{"compound": "Lu4CSeS", "space_group": "Imma", "method": "PET-MAD-S 1.6 (machine-learned potential)", "mean atomic volume [Å3/atom]": 22}
{"compound": "Sr3Mg2Ag2Sb4", "space_group": "P-3m1", "method": "PET-MAD-S 1.6 (machine-learned potential)", "mean atomic volume [Å3/atom]": 29}
{"compound": "UPd2Si2", "space_group": "I4/mmm", "method": "LDA", "mean atomic volume [Å3/atom]": 16, "lab value": "volume = 17.67 Å³/atom (diffraction)"}
{"compound": "monoclinic benzene (C6H6)", "system": "at 2 GPa", "method": "HSE06+D3", "mean atomic volume [Å3/atom]": 8, "lab value": "C6H6 (P21/c) at ambient pressure: volume = 8.51 Å³/atom (296 K, diffraction)"}
{"compound": "Ni4Cu3", "space_group": "I4/mmm", "system": "(001) plane strained biaxially by +0.75%", "method": "PBEsol", "mean atomic volume [Å3/atom]": 11}
{"compound": "Na2Se5", "space_group": "C2/m", "method": "PET-MAD-S 1.6 (machine-learned potential)", "mean atomic volume [Å3/atom]": 25}
{"compound": "AgNCO", "space_group": "Pm", "system": "0% unlike-species pairs, Pm ordering", "method": "r2SCAN+D3(BJ)", "mean atomic volume [Å3/atom]": 14}
{"compound": "rock-salt SrO", "space_group": "Fm-3m", "method": "SCAN", "mean atomic volume [Å3/atom]": 17, "lab value": "volume = 14.99 Å³/atom (diffraction)"}
{"compound": "Ca2TiSnO6", "space_group": "Fm-3m", "method": "PBEsol", "mean atomic volume [Å3/atom]": 12}
{"compound": "C10H8N2S2", "space_group": "P2_1/c", "method": "r2SCAN+rVV10", "mean atomic volume [Å3/atom]": 10, "lab value": "volume = 10.94 Å³/atom (153 K, diffraction)"}
{"compound": "In3AlSn4", "space_group": "Cmmm", "method": "PBEsol", "mean atomic volume [Å3/atom]": 25}
{"compound": "NbRh3", "space_group": "P6_3/mmc", "method": "HISS+SOC", "mean atomic volume [Å3/atom]": 14, "lab value": "NbRh3 (Pm-3m): volume = 14.34 Å³/atom (diffraction)"}